CdRuO4 (space group P2/c), temperature: 300; HSE06; relative contribution of four-phonon processes to the scattering of heat-carrying modes at 300 K, from the Boltzmann transport equation with HSE06 9.0 %; MFP below which phonons contribute 50% of κ_lat at 300 K (HSE06, BTE) 8.4 nm
ZnGaSnSb3 (space group Imm2); r2SCAN+rVV10; spectral width of the hyperbolic region 0.00 eV; CIELAB chroma C*ab 5; lightness in CIE L*a*b* colour space 70; red–green coordinate a* 1; colour coordinate b* -4; solar absorptance αs (flat surface) 57 %
Fe2Rh5Si (space group Pbam); r2SCAN, with independent particles; thin-film extinction coefficient (k) at λ = 248 nm 2.37; refractive index n of the film at 248 nm 1.42
ordered Sc2Se0.5S2.5 (space group Cm), temperature: 600, bands: hse06, carriers: electrons, doping: 19; AMSET without the carriers' screening of phonons (r2SCAN's bands fitted to HSE06's, with spin-orbit coupling); AMSET electron drift mobility at T = 600 K 18 cm2/V·s; electron mobility μe at 600 K along the second-highest-mobility axis (AMSET) 21 cm2/V·s; polar optical phonon (POP) fraction of intrinsic electron scattering at 600 K 98 %; polar optical phonon scattering rate of electrons in the pure crystal at 600 K 195.2 per ps; electron mobility at n = 10¹⁹ cm⁻³ and 600 K (AMSET) 17 cm2/V·s; n-type electrical conductivity from AMSET at a carrier density of 10¹⁹ cm⁻³ and T = 600 K 27 S/cm
β-silicon nitride; GW (G₀W₀@r2SCAN); calculated E_gap 6.75 eV [observed: Si3N4 (amorphous): band gap = 5.0 eV (stoichiometric)]
Zr2MoO6 (space group P-1); r2SCAN+U; phonon mean free path at 50% cumulative lattice thermal conductivity at 300 K (BTE, r2SCAN+U) 52.1 nm; four-phonon contribution to the total scattering rate of heat-carrying phonons at 300 K (BTE, r2SCAN+U) 2.0 %
CuCdAlTe3 (space group Cm); r2SCAN+rVV10; κL along the highest-κ direction at 300 K (r2SCAN, BTE) 6.36 W/m-K
ordered Ga0.5Al0.5N (space group P3m1); HSE06, on the structure from r2SCAN, of the electrons alone, at long wavelengths; Δn (HSE06) 0.034; refractive index n (HSE06) 2.148
hafnium indium carbide MAX phase; r²SCAN; density ρ 11.42 g/cm³; signed distance to the hull of all other phases (positive above) -36 meV/atom; E_coh 6.50 eV atom⁻¹; N(EF) 0.23 per eV per atom [observed: density = 11.57 g/cm³ (theoretical density from lattice parameters)]
CuCrO2 (space group R-3m); r2SCAN+U; mean atomic volume 10.9 Å^3/atom [observed: volume = 10.91 Å³/atom (diffraction)]
CaMgZn4 (space group F-43m); r²SCAN; density ρ 5.04 g/cm³; signed distance to the hull of all other phases (positive above) 44 meV/atom; E_coh 1.83 eV atom⁻¹; N(EF) 0.32 per eV per atom
Ag3PS4 (space group Pmn21); HSE06; calculated E_gap 2.21 eV [observed: band gap = 2.43 eV (powder, diffuse reflectance)]
Ba3Lu4O9 (space group R3); r²SCAN; density ρ 8.07 g/cm³; signed distance to the hull of all other phases (positive above) -12 meV/atom; E_coh 6.55 eV atom⁻¹
Ho2Tm2Co3 (space group R-3m), (0001) slab; r²SCAN; work function Φ 2.62 eV
Sr2Mg5Ag5 (space group Pmmm); r²SCAN; density ρ 4.92 g/cm³; signed distance to the hull of all other phases (positive above) 22 meV/atom; E_coh 2.41 eV atom⁻¹; N(EF) 0.48 per eV per atom
HgGa4As4Se (space group R3m); HSE06; mean atomic volume 24.0 Å^3/atom